r²SCAN gives CdSc2O4 (space group Cmcm) an average volume per atom of 11.7 Å³ per atom.
AMSET without the carriers' screening of phonons (r2SCAN's bands fitted to HSE06's, with spin-orbit coupling) predicts that ordered Hg0.5Zn0.5Te (space group Pna21) has an AMSET-calculated hole mobility μ_h at 900 K of 13 cm²/(V s), a p-type PF_max (AMSET, 900 K) of 11.0 μW/(cm K²), a S (AMSET, p = 10¹⁹ cm⁻³, T = 900 K) of 413 μV/K, a peak p-type ZT at 900 K with an assumed lattice thermal conductivity of 0.67, an AMSET hole mobility along the second-best axis at 900 K of 14 cm²/(V s) and an inverse hole lifetime due to polar phonons in the impurity-free crystal at 900 K of 194.7 per ps.
r²SCAN gives FeGa3As4 (space group P-4m2) a ΔE_f of -0.28 eV atom⁻¹.
r2SCAN+U gives calcite-type FeBO3 an average volume per atom of 9.0 Å³ per atom. In experiments on FeBO3 (R-3c), the volume is 8.95 Å³/atom (diffraction).
r2SCAN+U predicts that Cu2NiTiO4 (space group C2/c) has an average volume per atom of 11.2 Å³ per atom.
Boltzmann equation in PET-MAD, on a structure that the potential relaxed and DFT didn't gives NaMgAs (space group P4/nmm) (temperature: 300) an average phonon thermal conductivity at 300 K from Boltzmann transport with an ML potential of 2.38 W/(m·K), a maximum directional lattice thermal conductivity κ_lat at T = 300 K (BTE with MLIP force constants) of 2.87 W/(m·K), a lowest directional lattice thermal conductivity at 300 K from the Boltzmann transport equation with a machine-learning interatomic potential of 1.40 W/(m·K), a κ_L anisotropy (max/min) at 300 K from the phonon BTE with an ML potential of 2.06, an isotopically pure mean κ_L at 300 K (MLIP, BTE) of 2.43 W/(m·K) and a MLIP-BTE average phonon linewidth normalized by frequency at 300 K of 5.85 %.
r2SCAN+U predicts that the (201) surface of Pt2TiO6 (space group C2/m) has an E_vac − E_F of 6.59 eV.
r²SCAN predicts that Bi6TeO12 (space group R-3) (temperature: 900, carriers: electrons, doping: 19) has an AMSET electron mobility along the second-best axis at 900 K of 1 cm²/(V s), a polar optical phonon (POP) fraction of intrinsic electron scattering at 900 K of 94 %, a polar optical phonon scattering rate of electrons in the pure crystal at 900 K of 837.8 per ps, an electron mobility at n = 10¹⁹ cm⁻³ and 900 K (AMSET) of 1 cm²/(V s), an electron conductivity σ_n at 900 K (10¹⁹ electrons/cm³, AMSET) of 2 S/cm and an AMSET power factor at 900 K and optimal electron doping along the most favourable axis of 3.5 μW/(cm K²).
HSEsol gives corundum-type Rh2O3 a magnetic moment per atom of 0.00 μB per atom.
r²SCAN predicts that CoMn2N3 (space group Imm2) has a ratio of the second-largest to the largest principal plasma energy of 0.86, a solar absorption efficiency of a flat surface of 48 %, a daylight transmittance at a film thickness of 10 nm of 26 %, a plasmonic quality factor −ε_1/ε_2 at 633 nm of 0.00, an optical reflectivity at a wavelength of 633 nm of 48 % and an absolute reflectance anisotropy between polarizations at 633 nm of 2 points.
Boltzmann equation in PET-MAD, on a structure that the potential relaxed and DFT didn't gives Ba3W2O9 (space group R-3c) (temperature: 300) an average phonon thermal conductivity at 300 K from Boltzmann transport with an ML potential of 1.58 W/(m·K), a maximum directional lattice thermal conductivity κ_lat at T = 300 K (BTE with MLIP force constants) of 1.82 W/(m·K), a lowest directional lattice thermal conductivity at 300 K from the Boltzmann transport equation with a machine-learning interatomic potential of 1.46 W/(m·K), a κ_L anisotropy (max/min) at 300 K from the phonon BTE with an ML potential of 1.24, an isotopically pure mean κ_L at 300 K (MLIP, BTE) of 1.59 W/(m·K) and a MLIP-BTE average phonon linewidth normalized by frequency at 300 K of 3.20 %.
r²SCAN predicts that the (110) surface of Y2NiIr (space group Fm-3m) (no spin) has a surface energy γ of 1.29 J m⁻².